DFT results

formula	space group	case	experiment	theory	volume per atom [A^3/atom]
Mg2GeO4 (magnesium orthogermanate)	Fd-3m, No. 227	at 10 GPa	Mg2GeO4 (Fd-3m) at ambient pressure: volume = 10.01 Å³/atom (diffraction)	HSE06	10